Computed values

optB88-vdW run on NbW₂S₄Te₂ (space group No. 8) finished: density of states within about 0.2 eV of the Fermi level = 0.407 states/eV per atom
HSE run on Y₂AlSi₂ (space group No. 71), ε_biax = -0.5% in the (001) plane finished: volume = 20.1 Å³/atom; vs observed: unstrained Y2AlSi2 (Immm): volume 20.17 Å³/atom (diffraction)
GGA-PBEsol run on CsLiZnO2 (space group P3m1) finished: volume = 14.5 Å³/atom
GGA-PBEsol run on AgHg₂AlTe₄ (space group No. 121), pressurized to 3 GPa finished: volume = 30.3 Å³/atom
Hartree-Fock run on K₂MgZrS₄ (space group No. 10) finished: bulk modulus = 47 GPa
LDA run on TiCoSi (space group No. 189), +1.2% [11-20] uniaxial strain finished: calculated band gap = 0.00 eV
AM05 run on Fe₂Pd₃Zn (space group No. 123) finished: density of states within about 0.4 eV of the Fermi level = 0.661 states/eV per atom, spin polarisation near the Fermi level = -58.95 %, largest spin moment on one atom = 3.055 μB
GGA-PBEsol run on In2GaAs2Sb (space group P-3m1) finished: density of states within about 0.2 eV of the Fermi level = 0.473 states/eV per atom, Drude plasma energy (mean over directions) = 6.190 eV, Drude plasma energy (in the basal plane) = 6.223 eV, Drude plasma energy (along c) = 6.123 eV, resistivity times mean free path, ρλ (mean over directions) = 12.19 10⁻¹⁶ Ω m², resistivity times mean free path, ρλ (in the basal plane) = 11.90 10⁻¹⁶ Ω m²
rSCAN run on MoCu₂ (space group No. 139) (remark: doubtful: it includes the strain energy of another functional's geometry) finished: energy of formation = 0.18 eV/atom
HSE run on La₂AsTe (space group No. 166), ε_biax = +1% in the (11-20) plane finished: calculated band gap = 0.00 eV
GGA-PBEsol run on Ti₂HfCN₂ (space group No. 44) finished: density of states within about 0.2 eV of the Fermi level = 0.359 states/eV per atom, shear modulus (Hill average) = 188.2 GPa, Young's modulus (Hill average) = 459.8 GPa, Drude plasma energy (mean over directions) = 6.215 eV, resistivity times mean free path, ρλ (mean over directions) = 8.548 10⁻¹⁶ Ω m², Poisson's ratio (Hill average) = 0.221
r²SCAN run on Cs₂Sr₂PBi (space group No. 99), ε_biax = +3% in the (100) plane finished: lattice constant c = 8.915 Å, density = 4.032 g/cm³, mean distance to the nearest neighbour = 3.428 Å, shortest distance from Cs to its first shell of neighbours = 3.847 Å, longest distance from Cs to its first shell of neighbours = 4.876 Å, strain normal to the (100) plane = -1.252 %
GGA-PBEsol run on InScAl₂Sb₄ (space group No. 82), using the InGaAl₂Sb₄ cell parameters (remark: without LO-TO splitting) finished: top optical phonon = 323 cm-1
HSE run on Mo₃Se₄TeS (space group No. 8) finished: calculated band gap = 0.66 eV
LDA run on L12 NbZn₃ finished: bulk modulus = 152 GPa
GGA-PBEsol run on B₃PAsSb (space group No. 156) finished: static permittivity = 10.7